Calculated properties

With PBEsol, we obtain for a neutral Co-site vacancy in cobalt nickel silicide Co3NiSi8 (Pm-3m, cubic) (calculated in a cell of 24 atoms) a near-Fermi-level density of states (DOS, window half-width ≈ 0.4 eV) of 0.271 states/eV per atom.
Calculations on Na3LiNb4O12 (C2) with MACE-MPA-0+D3(BJ) (machine-learned potential) (remark: doubtful: the cell and its end members may not have kept one structure) yield an energy relative to the composition-weighted average of LiNbO3 and NaNbO3 in their C2/c forms of -3.431 meV per atom.
With LDA, we obtain for a neutral S-on-Te antisite in a sheet of HfZrS3Te (36-atom cell) a calculated HOMO-LUMO gap of 0.182 eV.
With PET-MAD-S 1.6 (machine-learned potential), we obtain for Cd2STe (P3m1, trigonal) a volume of 30 Å³ per atom.
Calculations on the strontium iron palladium germanide SrFePdGe2 (I-4m2, tetragonal) with PBEsol yield a volume of 19 Å³ per atom.
With r2SCAN, we obtain for the cesium rubidium fluoride CsRb3F4 (Pm-3m, cubic) (remark: doubtful) a hole effective mass (harmonic mean over directions) of 1.690 m_0.
Calculations on the (100) surface of HfO2 (Pca21) (5.3 Å film) with rev-vdW-DF2 (remark: doubtful: it includes the strain energy of another functional's geometry) yield a surface formation energy of 1.5 J m-2.
Calculations on Pt4GeSi (C2/m, monoclinic) with PBE yield a near-Fermi-level density of states (DOS, window half-width ≈ 0.2 eV) of 0.247 states/eV per atom.
Calculations on In3Al2As2Sb3 (Imm2, orthorhombic) with HSE06 (remark: doubtful: the step to a band edge, which was taken from another method's bands, may not hold here) yield a calculated largest Eg near the Fermi energy of 0.531 eV and a calculated HOMO-LUMO gap of 0.531 eV.
With r²SCAN+rVV10, we obtain for a slab cut parallel to the (11-20) plane of ZrB2 (zirconium diboride) (around 9 Å in thickness) a work function φ of 4.0 eV.
With PBEsol, we obtain for Hg2SSe (P3m1) a calculated HOMO-LUMO gap of 0.000 eV.
With PBE, we obtain for the (0 1 0) surface plane of AlNbO4 (aluminum niobate) (Pbcn, orthorhombic) (slab thickness = 16.9 Å) an ionization potential of 6.8 eV.
With PBEsol, we obtain for CoNiSi (F-43m) a total magnetic moment per atom of 0.5 Bohr magnetons per atom.
With PBEsol, we obtain for the (10-10) surface plane of Ru-Ni compound RuNi (R-3m, rhombohedral) (slab thickness = 4.5 Å) a work function φ of 4.8 eV.
With HSEsol, we obtain for a neutral Bi-site vacancy in BiSbTe3 (R3m, rhombohedral) (calculated in a cell of 35 atoms) a calculated largest Eg near the Fermi energy of 0.447 eV, a total magnetization of the cell of 1 μB and a highest spin moment of any atom of 0.113 μB.
Calculations on the (10-10) surface plane of ZnO (zinc oxide) (slab thickness = 11.2 Å) with LDA yield a conduction band minimum below the vacuum level of 5.4 eV. When it is measured, the electron affinity is 4.6 eV ((10-10) face).